Computed values

rock salt potassium iodide by DFT-HSE06 -> computed smallest direct gap 5.126 eV [lab value: band gap = 6.2 eV (B1 (NaCl-type))]
Ir3Cu [P-6m2] by DFT-PBEsol -> second-order elastic constant C13 193.8 GPa, second-order elastic constant C33 495.5 GPa, second-order elastic constant C44 92.09 GPa, ħω_p (directional average) 6.655 eV, in-plane Drude plasma frequency 7.277 eV, c-axis unscreened plasma energy 5.191 eV
orthorhombic ZrTiSi4 [F222, no. 22] by DFT-PBEsol -> average volume per atom 15 Å^3/atom
gallium antimonide by DFT-PBEsol -> length of lattice vector a 6.108 Å, theoretical density 5.581 g cm⁻³, average nearest-neighbor distance ⟨dNN⟩ 2.645 Å, minimum first-shell distance around Sb 2.645 Å, maximum distance from Sb to its first-shell neighbors 2.645 Å [lab value: a = 6.095 Å (diamond-like), density = 5.62 g/cm³ (298 K)]
rhombohedral AlBN2 [R3m, no. 160], under biaxial strain of -1.5% in the (0001) plane by DFT-PBEsol -> computed smallest direct gap 3.518 eV
TiSi2C3 [I-4m2], +2% biaxial strain in the (001) plane by PET-OMat-S (machine-learned potential) -> average volume per atom 12 Å^3/atom
NaCl-type strontium selenide by PET-OMAD-S (machine-learned potential) -> average volume per atom 30 Å^3/atom [lab value: volume = 30.23 Å³/atom (diffraction)]
tetragonal ZrVC2 [P4/mmm, no. 123] by DFT-PBEsol -> theoretical density 6.376 g cm⁻³, average nearest-neighbor distance ⟨dNN⟩ 2.188 Å, length of lattice vector a 3.145 Å, c-axis lattice parameter 4.377 Å, ⟨d⟩ from the V site to its 6 NNs 2.212 Å